Compound & Space group & Case & Method & Remark & Result & measured \\
\hline
RuUB4 & Cmmm, no. 65 & +3% uniaxial strain parallel to [001] & rev-vdW-DF2 & - & density of states within about 0.4 eV of the Fermi level 1.008 states/eV per atom & - \\
PtSnO4 & Cmmm, no. 65 & -0.75% isotropic strain within the (100) plane & mBEEF & doubtful: the gap is so narrow that the bands may be crossed or inverted & calculated smallest direct gap 0.066 eV & - \\
GeSe (germanium monoselenide) & P63/mmc, no. 194 & P = 2 GPa & vdW-DF-cx & - & volume 22.5 Å³/atom & GeSe (Pnma) at ambient pressure: volume = 22.91 Å³/atom (diffraction) \\
chalcopyrite zinc silicon arsenide & I-42d, no. 122 & -3.6% biaxial strain in (110), no Poisson relaxation & HSE06 & - & mean distance to the nearest neighbour 2.325 Å; shortest distance from Zn to its first shell of neighbours 2.390 Å; longest distance from Zn to its first shell of neighbours 2.413 Å & - \\
BaCaNi2Si2 & P4mm & - & MACE-MPA-0 (machine-learned potential) & doubtful: it relaxed to a cell whose proportions differ from the given one's by over 8%; without LO-TO splitting & top optical phonon 278 cm-1 & - \\
Zn2Mg3STe4 & R3m, no. 160 & with the lattice vectors of Cd3Zn2STe4 & HISS & - & calculated smallest direct gap 1.984 eV & - \\
Pt2VTiSe8 & P2/m, no. 10 & with the lattice vectors of ZrVPt2Se8 & HSE06 & - & density of states within about 0.4 eV of the Fermi level 0.244 states/eV per atom; spin polarisation near the Fermi level 29.69 %; largest spin moment on one atom 1.804 μB & - \\
AuLa3N3 & P4/mmm, no. 123 & - & vdW-DF-C09 & - & energy of formation -1.50 eV/atom & - \\
Cu7Ni & I4/mmm, no. 139 & - & EAM (force field) & - & elastic constant C44 82.45 GPa; Poisson's ratio (Hill average) 0.324; longitudinal speed of sound in a polycrystal 4.829 km/s; transverse speed of sound in a polycrystal 2.462 km/s; elastic Debye temperature 361.6 K & - \\
Be2Ge2P3Sb & C2 & on the lattice of Be2Ge2P3As & r²SCAN & - & shear modulus (Hill average) 66.26 GPa; Young's modulus (Hill average) 163.8 GPa; Poisson's ratio (Hill average) 0.236; longitudinal speed of sound in a polycrystal 6.638 km/s; transverse speed of sound in a polycrystal 3.901 km/s & - \\
PtRu5CoTa5 & Imm2, no. 44 & sheared by +2.25% between the [010] and [001] axes & r²SCAN & - & mean distance to the nearest neighbour 2.614 Å; shortest distance from Ru to its first shell of neighbours 2.593 Å; longest distance from Ru to its first shell of neighbours 3.125 Å & - \\
C2H8Cl2N4O2Zn & P-1, no. 2 & - & r2SCAN+D3(BJ) & - & hole mass (harmonic mean over directions) 4.902 m_e & - \\
NbW3SSe7 & P3m1 & at 4.5 GPa & LDA & - & density of states within about 0.4 eV of the Fermi level 0.227 states/eV per atom & - \\
C6H4F8N2O6 & P-1, no. 2 & P = 1 GPa & HISS & doubtful & hole mass (harmonic mean over directions) 4.720 m_e & - \\
PtTaSe2Te2 & P-3m1, no. 164 & - & r2SCAN+rVV10 & - & energy of formation -0.41 eV/atom & - \\
Pd8Co4Fe & C2/m, no. 12 & P = 8 GPa & GGA-PBEsol & - & lattice constant a 8.302 Å; lattice constant b 3.709 Å; lattice constant c 10.84 Å; density 11.41 g/cm³; mean distance to the nearest neighbour 2.569 Å; mean distance from the Pd site to its 12 nearest neighbours 2.632 Å & - \\
Al2Pt4MnMo & P4mm, no. 99 & - & AM05 & - & density of states within about 0.4 eV of the Fermi level 0.828 states/eV per atom; largest spin moment on one atom 3.544 μB & - \\
VNiF6 & R-3, no. 148 & - & CHGNet 0.3.0 (machine-learned potential) & not the ground state; without LO-TO splitting & top optical phonon 587 cm-1 & - \\
GeSiO4 & I41md & - & r²SCAN & - & lowest optical phonon at the zone centre (negative if imaginary) 199.3 cm⁻¹; mean electronic relative permittivity 3.599; long-wavelength refractive index (mean over directions) 1.897; birefringence (extraordinary less ordinary index) 0.070 & - \\
C2HgN2 & I-42d & +4.5% shear strain between [110] and [001] & rev-vdW-DF2 & doubtful: it relaxed to a cell whose proportions differ from the given one's by over 8% & mean electron mass 1.06 m_e & - \\
Mn2SiGe & P21 & - & HSE06 & - & calculated band gap 0.00 eV & - \\
Cr2Hf3C2N3 & R3m, no. 160 & - & GGA-PBEsol & - & volume 10.5 Å³/atom & - \\
In3CoSc3Ge2 & P-62m, no. 189 & - & r²SCAN & - & volume 19.2 Å³/atom & - \\
C10H10Cl6IN2P & C2/m, no. 12 & - & SOGGA & doubtful & hole mass (harmonic mean over directions) 1.960 m_e & - \\
InCuAu2 & I4/mmm, no. 139 & - & GGA-PBEsol & - & energy of formation -0.10 eV/atom & - \\
PbAg6Mg5 & Immm, no. 71 & - & HISS & - & calculated band gap 0.00 eV & - \\
GaNiSe2 & Amm2, no. 38 & - & MACE-MPA-0 (machine-learned potential) & - & transverse speed of sound in a polycrystal 1.694 km/s; elastic Debye temperature 205.6 K & - \\
La2NiCdO6 & R-3 & R-3 order with 50% unlike pairs & r²SCAN & - & energy of formation -2.38 eV/atom & - \\
Ga2PdPt3Lu2 & P3m1, no. 156 & - & r2SCAN+SOC & - & density of states within about 0.2 eV of the Fermi level 0.516 states/eV per atom & - \\
AgAlO2 & P63/mmc & +1.2% biaxial strain in the (11-20) plane & MS0 & - & calculated band gap 1.55 eV & unstrained AgAlO2 (orthorhombic β, Pna21): band gap = 2.95 eV \\
Rb2AsSiH & P21/m & - & GGA-PBEsol & - & bulk modulus 23 GPa & - \\
Au3Co3Fe & Cm, no. 8 & +3% uniaxial strain parallel to [100] & HSE06 & doubtful: the cells may be in different spin or electronic states, so their differences needn't come from the stated change & density of states within about 0.2 eV of the Fermi level 0.276 states/eV per atom; spin polarisation near the Fermi level -26.44 %; largest spin moment on one atom 3.389 μB & - \\